{"formula": "ordered NiAl0.75In1.25", "sg": "P-43m", "xc": "HISS", "remark": "doubtful", "density of electronic states g(E) within roughly 0.4 eV on either side of the Fermi level [states/eV per atom]": 0.299}
{"formula": "Cd3ZnO4", "sg": "I4/mmm", "xc": "r²SCAN", "heat of formation [eV per atom]": -1.28}
{"formula": "InCuCdMgSe4", "sg": "Cm", "xc": "HSE06", "heat of formation [eV per atom]": -0.82}
{"formula": "SbB4P3As2", "sg": "R3m", "case": "at 6 gigapascals", "xc": "SCAN", "density of electronic states g(E) within roughly 0.2 eV on either side of the Fermi level [states/eV per atom]": 0.100}
{"formula": "rhombohedral NbKO3", "xc": "GGA-PBEsol", "V/N [A^3/atom]": 12.8, "experiment": "NbKO3 (P4mm): volume 12.98 Å³/atom (diffraction)"}
{"formula": "MgO", "sg": "P3m1", "xc": "BEEF-vdW", "calculated electronic band gap [eV]": 3.60, "experiment": "MgO (NaCl type, Fm-3m): band gap 8.0 eV"}
{"formula": "ordered In0.5Ga0.5P", "sg": "Cm", "xc": "HSE06", "heat of formation [eV per atom]": -0.39}
{"formula": "Rb3Br2Cl", "sg": "Cmcm", "xc": "LDA", "reciprocal of the direction-averaged inverse hole effective mass [m_0]": 1.599}
{"formula": "Al6RhNi3Nb2", "sg": "I4mm", "case": "at 5 gigapascals", "xc": "r²SCAN", "density of electronic states g(E) within roughly 0.4 eV on either side of the Fermi level [states/eV per atom]": 0.442}
{"formula": "Mn2CoZn", "sg": "P4mm", "xc": "PBEsol+SOC", "density of electronic states g(E) within roughly 0.2 eV on either side of the Fermi level [states/eV per atom]": 1.085, "largest local spin magnetic moment μ_spin [μ_B]": 3.285, "largest absolute orbital contribution to an atom's magnetic moment [μ_B]": 0.040}
{"formula": "Sn2GeSSe5", "sg": "P3m1", "case": "[11-20], [1-100] shear strain component = +3.6%", "xc": "PET-MAD-S 1.6+D3(BJ) (machine-learned potential)", "strain energy per atom [meV atom⁻¹]": 2.598, "tangential stress [GPa]": 0.962}
{"formula": "Li4Zn4AsP3", "sg": "Cm", "xc": "r²SCAN", "heat of formation [eV per atom]": -0.61}